First-principles data

[GGA-PBE] GdOs2B2 (Fddd): largest site-resolved magnetic moment = 6.90 Bohr magnetons, saturation magnetization = 1.09 T, absolute value of the spin polarization at E_F = 12 %, ferromagnetic stabilization energy relative to the lowest competing magnetic order = 1 meV per magnetic atom
[r²SCAN+rVV10] Sc2Se3 (Fddd): G = 37 GPa, E = 91 GPa
[r²SCAN] PdMnLiSi (F-43m, No. 216): largest site-resolved magnetic moment = 3.94 Bohr magnetons, saturation magnetization = 0.87 T, absolute value of the spin polarization at E_F = 45 %, ferromagnetic stabilization energy relative to the lowest competing magnetic order = 144 meV per magnetic atom
[r²SCAN+rVV10] Pd3K2Se4 (Fmmm, No. 69), without spin polarization: cell volume per atom = 25 Å³ per atom
[r²SCAN+rVV10] B2O3 (P63/mcm, No. 193), without spin polarization: density = 1.75 g cm⁻³, E_coh = 6.74 eV/atom; vs expt.: B2O3 (amorphous): density = 1.84 g/cm³ (commercial glass, from specific gravity); B2O3 (phase not stated): cohesive energy = 6.467 eV per atom (heats of formation)
[GGA-PBE] AuCu3-type Sn3La: cell volume per atom = 28 Å³ per atom; vs expt.: volume = 27.34 Å³/atom (diffraction)
[r²SCAN] Zr3HfK2O9 (P21/m, No. 11): magnetization M = 0.0 μB/atom
[GGA-PBE] ScRbCl3 (P63/mmc, No. 194): density = 2.75 g cm⁻³, formation energy with respect to competing phases = 23 meV atom⁻¹, E_coh = 3.82 eV/atom, total DOS at the Fermi energy = 0.46 per eV per atom